Benchmark for C14H12N2O4 (P-1)

Volume
- calculated, PET-OMAD-S+D3(BJ) (machine-learned potential): 8.954 Å³/atom
- calculated, r2SCAN+D3(BJ): 9.158 Å³/atom
- calculated, r2SCAN+D4: 9.256 Å³/atom
- calculated, HSE06+D3: 9.45 Å³/atom
- calculated, r2SCAN+rVV10: 9.027 Å³/atom
- calculated, rVV10: 9.243 Å³/atom
- experiment: 9.71 Å³/atom (173 K, diffraction)